Simulation summary

Crystal & Symmetry & System & Functional & Result & expt. \\
\hline
ordered In₀.₂Ga₀.₆Al₀.₂As₀.₄Sb₀.₆ & Cm, no. 8 & external pressure of 1.5 GPa & HSE06 & cell parameter a 13.99 angstrom; b 4.229 angstrom; c-axis length 10.40 angstrom; D_calc 5.364 g/cm3; mean NN distance 2.545 angstrom; shortest In nearest-neighbour distance 2.748 angstrom & - \\
C3 Mo1 Si2 & P6₃mc, no. 186 & - & r²SCAN & cell parameter a 3.097 angstrom; c-axis length 16.15 angstrom; D_calc 4.659 g/cm3; mean NN distance 1.909 angstrom & - \\
Cu2 Ni3 Y1 & P6/mmm, no. 191 & -0.75% equibiaxial strain in (0001) & r²SCAN & cell parameter a 4.871 angstrom; c-axis length 3.945 angstrom; D_calc 8.032 g/cm3; mean NN distance 2.487 angstrom; shortest Ni nearest-neighbour distance 2.422 angstrom; largest Ni–ligand distance in the first coordination shell 2.436 angstrom & - \\
ordered Cs₀.₄Li₀.₆I & C2/m, no. 12 & - & PBEsol & cell parameter a 16.51 angstrom; b 4.652 angstrom; c-axis length 10.74 angstrom; D_calc 4.102 g/cm3; mean NN distance 2.957 angstrom; angle β between the conventional lattice vectors a and c 115.2 deg & a = 16.668, b = 4.721, c = 10.987 Å (on the paper's own axes) \\
ScAl2N3 & P-6m2 & - & HSE06 & cell parameter a 3.469 angstrom; c-axis length 12.70 angstrom; D_calc 3.538 g/cm3; mean NN distance 1.989 angstrom; shortest Al nearest-neighbour distance 1.965 angstrom; largest Al–ligand distance in the first coordination shell 2.184 angstrom & - \\
TaPd2 & Immm & - & r²SCAN & cell parameter a 2.891 angstrom; b 3.821 angstrom; c-axis length 8.443 angstrom; D_calc 14.02 g/cm3; mean NN distance 2.771 angstrom & a = 2.896, b = 3.79, c = 8.397 Å (diffraction, on the paper's own axes) \\
elemental silicon (Si) & Ia3̄, no. 206 & +0.5% equibiaxial strain in (111) & r²SCAN & cell parameter a 6.662 angstrom; D_calc 2.524 g/cm3; mean NN distance 2.318 angstrom; shortest Si nearest-neighbour distance 2.316 angstrom; largest Si–ligand distance in the first coordination shell 2.403 angstrom; lattice strain Δd/d0 of the (111) planes -0.214 % & Si (Si-III (gamma), cubic, Ia-3): density = 2.559 g/cm³ (metastable, after pressure release); unstrained Si (dense form, cubic, Ia-3): a = 6.64 Å \\
Ca1 I6 Rb1 Sb1 & P312, no. 149 & +1.5% equibiaxial strain in (0001) & HSE06 & cell parameter a 8.084 angstrom; c-axis length 7.971 angstrom; D_calc 3.713 g/cm3; mean NN distance 3.130 angstrom; shortest Rb nearest-neighbour distance 3.751 angstrom; largest Rb–ligand distance in the first coordination shell 3.751 angstrom & - \\